Simulation summary

formula & symmetry & case & theory & remark & result & expt. \\
\hline
MgCd5S6 & Cm & - & HSE06 hybrid DFT & - & highest zone-center phonon frequency of the computed cell 331.7 cm-1; mixing energy relative to CdS and MgS in the F-43m structure 0.624 meV atom⁻¹ & - \\
MgCd2ZnSe4 & Cm & - & GGA-PBEsol & - & hole conductivity effective mass (directional harmonic mean) 0.281 m0; G_VRH 16.85 GPa; VRH Young's modulus 45.68 GPa; highest zone-center phonon frequency of the computed cell 286.9 cm-1; mixing energy relative to Cd3ZnSe4 and Mg3ZnSe4 in the Cm structure 3.280 meV atom⁻¹; Poisson's ratio (Voigt–Reuss–Hill average) 0.355 & - \\
MnNiIrPt & Pmmm & - & PET-OMat-S (machine-learned potential) & without LO-TO splitting & top zone-centre optical mode 234 cm-1 & - \\
ordered SnS0.4Se0.4Te0.2 & R3m & biaxially strained by +2.4% in the (10-10) plane, cell otherwise fixed & HSE06 hybrid DFT & - & avg. in-plane stress (+ = tension) 1.638 GPa & - \\
SbAsO4 & I4_1/a & - & SCAN+rVV10 & - & hole conductivity effective mass (directional harmonic mean) 1.051 m0 & - \\
δ-AuSn & P6_3/mmc & - & HSE06 hybrid DFT & - & atomic volume 23 A^3/atom & volume = 22.35 Å³/atom (diffraction) \\
Nb2CN & P3m1 & - & GGA-PBEsol & - & density of electronic states g(E) within roughly 0.2 eV on either side of the Fermi level 0.686 states/eV per atom & - \\
BaB2ZrS3O3 & P1 & - & GGA-PBEsol & - & heat of formation -2.0 eV per atom & - \\
CdIn2GeSbAs3 & Cm & +0.75% uniaxial strain along [010] & r2SCAN meta-GGA & - & ΔE vs. the undeformed cell 0.350 meV atom⁻¹; tension-positive uniaxial stress 0.521 GPa & - \\
Na3WO3F3 & R3 & - & PET-MAD-S 1.6 (machine-learned potential) & - & atomic volume 13 A^3/atom & - \\
Cd3ZnS3Te & Pm & - & GLLB-SC & - & calculated energy gap 1.6 eV & - \\
MgIr2Ga & P4/mmm & -0.75% (100) biaxial strain & r2SCAN meta-GGA & - & frequency of the lowest Γ-point optical mode (negative values denote imaginary frequencies) 90.50 cm-1 & - \\
ZrNiCuZn & F-43m & - & HSE06 hybrid DFT & - & density of electronic states g(E) within roughly 0.2 eV on either side of the Fermi level 0.666 states/eV per atom; mean magnitude of the group velocity on the Fermi surface 4.124 10⁵ m/s & - \\
SbS & P-3m1 & [11-20]–[0001] shear strain: +1.5% & r²SCAN0 & - & calculated energy gap 0.0 eV & - \\
TiNbAlC & P6_3mc & - & HSE06 hybrid DFT & doubtful: it includes the strain energy of another functional's geometry & total-energy difference E − E_P-6m2 1.29 meV atom⁻¹ & - \\
Hf3InN & Pmmm & - & r2SCAN meta-GGA & - & heat of formation -0.9 eV per atom & - \\